When ordered Hf1.5Zr0.5N (Amm2, No. 38) (+1.2% strain applied along the [001] axis) is calculated with DFT (PBEsol), the volume is 15.3 Å³ per atom. When vacancy-ordered double perovskite PtCs2Cl6 (uniaxial strain ∥ [111]: +1%, transverse dimensions constant) is calculated with DFT-LDA, the calculated E_g is 1.88 eV. Measurements on unstrained PtCs2Cl6 (Fm-3m) find an optical gap of 2.16 eV (powder).